ordered Sn0.75Si0.25O2 [#10] | r2SCAN | cell parameter a: 4.597 Å | lattice parameter b: 3.093 Å | length of lattice vector c: 9.292 Å | calculated density: 6.438 g cm⁻³ | ⟨d_NN⟩: 1.939 Å | conventional-cell β: 91.13 °
CrFeCN [#156], (0001) plane strained biaxially by -1.6% | PBE | cell parameter a: 3.260 Å | length of lattice vector c: 4.167 Å | calculated density: 5.794 g cm⁻³ | ⟨d_NN⟩: 1.890 Å | shortest N–neighbor distance in the first coordination shell: 1.883 Å
cadmium tin phosphide (CdSnP2) [#115], at 2 gigapascals | PBE | cell parameter a: 4.115 Å | length of lattice vector c: 5.990 Å | calculated density: 4.798 g cm⁻³ | ⟨d_NN⟩: 2.544 Å | average distance from the Sn site to its 4 nearest neighbors: 2.543 Å [experiment: CdSnP2 (chalcopyrite, I-42d) at ambient pressure: density = 4.86 g/cm³ (from lattice constants)]
Sn3PO4F3 [R3], +0.5% biaxial strain in the (0001) plane | PBE | cell parameter a: 12.39 Å | length of lattice vector c: 4.722 Å | calculated density: 4.035 g cm⁻³ | ⟨d_NN⟩: 1.862 Å | shortest F–neighbor distance in the first coordination shell: 2.116 Å | maximum first-shell bond length around fluorine: 2.324 Å [experiment: unstrained Sn3PO4F3 (R3): a = 11.854, c = 4.627 Å (single crystal, 295 K, single-crystal X-ray diffraction)]
TiPBr [#156], (0001) plane strained biaxially by -0.5% | PBE+D3(BJ) | cell parameter a: 3.473 Å | length of lattice vector c: 5.903 Å | calculated density: 4.275 g cm⁻³ | ⟨d_NN⟩: 2.479 Å | shortest Ti–neighbor distance in the first coordination shell: 2.379 Å | maximum first-shell bond length around titanium: 2.678 Å
ordered Mg0.5Cd0.5Cl2, isolated sheet, uniaxial strain ε_yy = -1%, y in-plane and ⊥ shortest lattice vector | PBEsol | cell parameter a: 6.450 Å | lattice parameter b: 7.381 Å | ⟨d_NN⟩: 2.524 Å | vertical distance between the top and bottom atoms: 2.856 Å | shortest Cd–neighbor distance in the first coordination shell: 2.616 Å | maximum first-shell bond length around cadmium: 2.629 Å
ordered Si0.5Ge0.25Sn0.25 [#160] | PBE | cell parameter a: 4.111 Å | length of lattice vector c: 20.33 Å | calculated density: 4.145 g cm⁻³ | ⟨d_NN⟩: 2.473 Å | shortest Ge–neighbor distance in the first coordination shell: 2.414 Å | maximum first-shell bond length around germanium: 2.590 Å
hexagonal Ni2In [#194], at 8 gigapascals | r2SCAN | cell parameter a: 4.208 Å | length of lattice vector c: 5.100 Å | calculated density: 9.862 g cm⁻³ | ⟨d_NN⟩: 2.470 Å | shortest Ni–neighbor distance in the first coordination shell: 2.429 Å | maximum first-shell bond length around nickel: 2.744 Å [experiment: Ni2In (β, Ni2In type, P63/mmc) at ambient pressure: a = 4.179, c = 5.131 Å]
MoNbN2 [#187] | PBE | cell parameter a: 2.958 Å | length of lattice vector c: 5.505 Å | calculated density: 8.634 g cm⁻³ | ⟨d_NN⟩: 2.186 Å
CdNi2Br6, isolated sheet | PBEsol | cell parameter a: 3.701 Å | lattice parameter b: 19.52 Å | ⟨d_NN⟩: 2.532 Å | vertical distance between the top and bottom atoms: 3.064 Å | shortest Br–neighbor distance in the first coordination shell: 2.486 Å | maximum first-shell bond length around bromine: 2.759 Å
SrPbTi2O6 [#123], (001) plane strained biaxially by +1% | r2SCAN | cell parameter a: 3.959 Å | length of lattice vector c: 7.793 Å | calculated density: 6.614 g cm⁻³ | ⟨d_NN⟩: 2.124 Å | shortest Sr–neighbor distance in the first coordination shell: 2.752 Å | maximum first-shell bond length around strontium: 2.800 Å
Cd6SSe2Te3 [P3m1] | PBEsol | cell parameter a: 4.405 Å | length of lattice vector c: 21.60 Å | calculated density: 5.707 g cm⁻³ | ⟨d_NN⟩: 2.646 Å
NbSiC2 [#186], at 8 gigapascals | PBE | cell parameter a: 3.183 Å | length of lattice vector c: 10.89 Å | calculated density: 5.038 g cm⁻³ | ⟨d_NN⟩: 1.939 Å | shortest Nb–neighbor distance in the first coordination shell: 2.031 Å | maximum first-shell bond length around niobium: 2.174 Å
Cu3Se2 [#35], (001) plane strained biaxially by -1.2% | r2SCAN | cell parameter a: 8.851 Å | lattice parameter b: 8.852 Å | length of lattice vector c: 4.390 Å | calculated density: 6.731 g cm⁻³ | ⟨d_NN⟩: 2.437 Å | shortest Cu–neighbor distance in the first coordination shell: 2.419 Å [experiment: unstrained Cu3Se2 (umangite, P-421m): density = 6.59 g/cm³ (calculated from unit cell, X-ray cell)]
ordered GaAs0.8Sb0.2 [#160] | PBEsol | cell parameter a: 4.070 Å | length of lattice vector c: 49.88 Å | calculated density: 5.363 g cm⁻³ | ⟨d_NN⟩: 2.466 Å | shortest Sb–neighbor distance in the first coordination shell: 2.561 Å | maximum first-shell bond length around antimony: 2.641 Å
zinc-blende cadmium telluride | PBE | cell parameter a: 6.595 Å | calculated density: 5.557 g cm⁻³ | ⟨d_NN⟩: 2.856 Å | shortest Te–neighbor distance in the first coordination shell: 2.856 Å | maximum first-shell bond length around tellurium: 2.856 Å [experiment: a = 6.482 Å (zinc blende), density = 5.85 g/cm³ (polycrystal, hot-pressed)]